crystal & space group & case & theory & remark & result & measured \\
\hline
SnSi3C4 & P3m1 & N substituting for C (site 3 of 4), 6.25% N & HSE06 hybrid DFT & - & computed largest spacing between adjacent energy levels near the Fermi level 0.844 eV; computed energy of the lowest unoccupied state relative to the highest occupied state 0.000 eV & - \\
tetragonal germanium(IV) selenide & I$\bar{4}$2d, no. 122 & neutral point defect O$_{\mathrm{i}}$, 24-atom cell & DFT (PBE) & - & computed largest spacing between adjacent energy levels near the Fermi level 1.485 eV; computed energy of the lowest unoccupied state relative to the highest occupied state 1.485 eV & undoped GeSe2 (amorphous): optical gap = 2.18 eV (298 K, Tauc gap) \\
trigonal ordered WSe$_{1.25}$Te$_{0.75}$ & P3m1, no. 156 & point defect I$_{\mathrm{Te}}$ (site 2 of 3), 11.1% I & PBE+D3(BJ) & - & computed largest spacing between adjacent energy levels near the Fermi level 0.348 eV; computed energy of the lowest unoccupied state relative to the highest occupied state 0.000 eV & - \\
zinc-blende SiGe & F-43m & - & B3LYP & - & computed largest spacing between adjacent energy levels near the Fermi level 1.781 eV; computed energy of the lowest unoccupied state relative to the highest occupied state 1.781 eV & Si0.5Ge0.5 (alloy, amorphous): optical gap = 1.43 eV (film, hydrogenated a-Si,Ge:H, about 50 at.% Ge, magnetron sputtered, Tauc plot) \\
K2Pb2Si2O7 & P-3 & - & WC & - & computed largest spacing between adjacent energy levels near the Fermi level 3.023 eV; computed energy of the lowest unoccupied state relative to the highest occupied state 3.023 eV & - \\
monoclinic K$_6$Si$_2$O$_7$ & P2$_1$/c, no. 14 & neutral point defect H$_{\mathrm{i}}$, 30-atom cell & PBEsol+D3(BJ) & - & computed largest spacing between adjacent energy levels near the Fermi level 2.900 eV; computed energy of the lowest unoccupied state relative to the highest occupied state 0.026 eV & - \\
trigonal WMoSeTe$_3$ & P3m1, no. 156 & neutral point defect O$_{\mathrm{i}}$, 24-atom cell & PBE0@PBE & - & computed largest spacing between adjacent energy levels near the Fermi level 1.147 eV; computed energy of the lowest unoccupied state relative to the highest occupied state 1.147 eV & - \\
monoclinic Ba$_2$H$_6$CoO$_6$ & P2$_1$/c, no. 14 & - & HSE06 hybrid DFT & doubtful & computed largest spacing between adjacent energy levels near the Fermi level 4.635 eV & - \\
Sn2SiGeO8 & Immm & - & WC & - & computed largest spacing between adjacent energy levels near the Fermi level 1.264 eV; computed energy of the lowest unoccupied state relative to the highest occupied state 1.264 eV & - \\
CdZnS2 & P3m1 & Sb substituting for Cd, 11.1% Sb & HSEsol & doubtful & computed largest spacing between adjacent energy levels near the Fermi level 1.958 eV; total spin moment per cell 1 μB & - \\
SiO2 & P1 & neutral Si vacancy (site 3 of 4), 24-atom cell & HSE06@PBE & - & computed largest spacing between adjacent energy levels near the Fermi level 3.497 eV; computed energy of the lowest unoccupied state relative to the highest occupied state 1.794 eV; total spin moment per cell 2 μB; maximum site-projected spin moment 0.462 μB & undoped SiO2 (amorphous, fused silica): band gap = 9.0 eV (298 K) \\
monoclinic ZrSnS$_4$ & Pc, no. 7 & neutral point defect Sn$_{\mathrm{Zr}}$, 24-atom cell & HSE06@PBE & - & computed largest spacing between adjacent energy levels near the Fermi level 1.091 eV; computed energy of the lowest unoccupied state relative to the highest occupied state 1.091 eV & - \\
Hf2ZrSe6 & P-3m1 & Ti substituting for Zr, 1 in 4 & PBE0 & - & computed largest spacing between adjacent energy levels near the Fermi level 1.247 eV; computed energy of the lowest unoccupied state relative to the highest occupied state 1.247 eV & - \\
trigonal Ga$_2$AlP$_3$ & P3m1, no. 156 & neutral point defect V$_{\mathrm{Al}}$ (site 2 of 2), 48-atom cell & MS2 & - & computed largest spacing between adjacent energy levels near the Fermi level 1.400 eV; computed energy of the lowest unoccupied state relative to the highest occupied state 0.000 eV & - \\
trigonal ZrTiS$_3$Se & P3m1, no. 156 & - & PBE0 & - & computed largest spacing between adjacent energy levels near the Fermi level 1.405 eV; computed energy of the lowest unoccupied state relative to the highest occupied state 1.405 eV & - \\
rhombohedral silver orthothioarsenite & R3c, no. 161 & point defect Pb$_{\mathrm{As}}$, 1 in 4 & TPSS & - & computed largest spacing between adjacent energy levels near the Fermi level 0.853 eV; computed energy of the lowest unoccupied state relative to the highest occupied state 0.000 eV & undoped Ag3AsS3 (R3c): band gap = 2.0 eV (approximate) \\
hexagonal boron nitride & P$\bar{6}$m2, no. 187 & point defect C$_{\mathrm{N}}$ (site 1 of 2), 1 in 18 & HSE06@PBE & - & computed largest spacing between adjacent energy levels near the Fermi level 3.212 eV; computed energy of the lowest unoccupied state relative to the highest occupied state 1.593 eV; total spin moment per cell 1 μB; maximum site-projected spin moment 0.177 μB & undoped BN (P-6m2): optical gap = 6.04 eV (deep-UV cryogenic micro-photoluminescence of the exciton) \\
trigonal beryllium dibromide & P3$_1$21, no. 152 & point defect Au$_{\mathrm{Be}}$, 1 in 9 & HSE06@PBE & - & computed largest spacing between adjacent energy levels near the Fermi level 3.546 eV; computed energy of the lowest unoccupied state relative to the highest occupied state 0.923 eV; total spin moment per cell 1 μB; maximum site-projected spin moment 0.310 μB & - \\
WSTe & - & sheet & DFT (PBE) & - & computed largest spacing between adjacent energy levels near the Fermi level 1.224 eV; computed energy of the lowest unoccupied state relative to the highest occupied state 1.224 eV & - \\
In2GaAlO6 & P-6m2 & - & HSE06 hybrid DFT & - & computed largest spacing between adjacent energy levels near the Fermi level 3.516 eV; computed energy of the lowest unoccupied state relative to the highest occupied state 3.516 eV & - \\
monoclinic PbCd$_2$SeTe$_2$ & Cm, no. 8 & neutral point defect V$_{\mathrm{Cd}}$ (site 4 of 4), 36-atom cell & DFT (PBEsol) & - & computed largest spacing between adjacent energy levels near the Fermi level 1.016 eV; computed energy of the lowest unoccupied state relative to the highest occupied state 0.000 eV & - \\
greenockite (cadmium(II) sulfide) & - & point defect Au$_{\mathrm{Cd}}$, under -0.8% of biaxial strain in the (0001) plane, 1 in 18 & PBE0 & doubtful & computed largest spacing between adjacent energy levels near the Fermi level 1.262 eV & undoped CdS (wurtzite, P63mc): band gap = 2.42 eV (at Γ) \\
trigonal ordered Mg$_{0.25}$Zn$_{0.75}$O & P3m1, no. 156 & point defect Se$_{\mathrm{O}}$ (site 4 of 4), 1 in 16 & r2SCAN meta-GGA & - & computed largest spacing between adjacent energy levels near the Fermi level 0.843 eV; computed energy of the lowest unoccupied state relative to the highest occupied state 0.843 eV & Mg0.25Zn0.75O (alloy, wurtzite, P63mc): band gap = 3.8 eV (film, 300 K, optical absorption) \\
trigonal BAl$_3$P$_2$As$_2$ & P3m1, no. 156 & neutral point defect V$_{\mathrm{As}}$ (next to 1 Al and 3 B), 32-atom cell & HSE06@PBE & - & computed largest spacing between adjacent energy levels near the Fermi level 0.849 eV; computed energy of the lowest unoccupied state relative to the highest occupied state 0.849 eV; total spin moment per cell 1 μB; maximum site-projected spin moment 0.179 μB & - \\
trigonal In$_3$P$_2$As & P3m1, no. 156 & neutral point defect V$_{\mathrm{As}}$, 24-atom cell & HSE06 hybrid DFT & - & computed largest spacing between adjacent energy levels near the Fermi level 0.466 eV; computed energy of the lowest unoccupied state relative to the highest occupied state 0.000 eV & - \\
rhombohedral GaAl$_3$PAs$_3$ & R3m, no. 160 & point defect In$_{\mathrm{Ga}}$, 1 in 4 & HSE06@PBE & - & computed largest spacing between adjacent energy levels near the Fermi level 1.917 eV; computed energy of the lowest unoccupied state relative to the highest occupied state 1.917 eV & - \\
tetragonal Cd$_3$SSe$_2$ & I$\bar{4}$m2, no. 119 & - & DFT (PBE) & - & computed largest spacing between adjacent energy levels near the Fermi level 0.680 eV; computed energy of the lowest unoccupied state relative to the highest occupied state 0.680 eV & - \\
rhombohedral ordered GaTe$_{0.5}$Se$_{0.5}$ & R3m, no. 160 & under -0.5% of biaxial strain in the (0001) plane (on the ordered crystal's own axes) & r2SCAN+D4 & - & computed largest spacing between adjacent energy levels near the Fermi level 0.940 eV; computed energy of the lowest unoccupied state relative to the highest occupied state 0.940 eV & GaTe0.5Se0.5 (alloy, monoclinic, C2/m): band gap = 1.8 eV (nanostructure, photoluminescence) \\
spinel magnesium cobaltite & - & neutral point defect V$_{\mathrm{O}}$, 28-atom cell & DFT (PBE) & - & computed largest spacing between adjacent energy levels near the Fermi level 0.721 eV; computed energy of the lowest unoccupied state relative to the highest occupied state 0.721 eV & - \\
O3-type sodium chromium oxide & - & point defect S$_{\mathrm{O}}$, 1 in 14 & HSE06 hybrid DFT & not the ground state & computed largest spacing between adjacent energy levels near the Fermi level 4.275 eV; computed energy of the lowest unoccupied state relative to the highest occupied state 4.275 eV; total spin moment per cell 21 μB; maximum site-projected spin moment 2.900 μB & - \\
MgZn2O3 & C2/m & - & HSE06 hybrid DFT & - & computed largest spacing between adjacent energy levels near the Fermi level 3.421 eV; computed energy of the lowest unoccupied state relative to the highest occupied state 3.421 eV & MgZn2O3 (alloy, P63mc): band gap = 3.99 eV (film, optical transmission) \\
trigonal InGa$_3$Al$_2$N$_6$ & P3m1, no. 156 & point defect C$_{\mathrm{N}}$ (next to 4 Al), 1 in 18 & DFT (PBE) & doubtful & computed largest spacing between adjacent energy levels near the Fermi level 0.906 eV & - \\